{"compound": "B1 Nb4 S4", "space_group": "I4/mcm", "method": "DFT (r2SCAN)", "mean atomic volume [A^3/atom]": 26.5}
{"compound": "ordered Hg0.5Cd0.5O", "space_group": "P4122", "lab value": "Hg0.5Cd0.5O (C2/m): volume = 15.04 Å³/atom (diffraction)", "method": "hybrid DFT (HSE06)", "mean atomic volume [A^3/atom]": 18.5}
{"compound": "Bi1 Cl1 Hf1 S3", "space_group": "Pnma", "method": "r2SCAN+rVV10", "mean atomic volume [A^3/atom]": 26.0}
{"compound": "Mo3 O8 V1", "space_group": "P1", "system": "spin-restricted", "method": "DFT (r2SCAN)", "mean atomic volume [A^3/atom]": 10.6}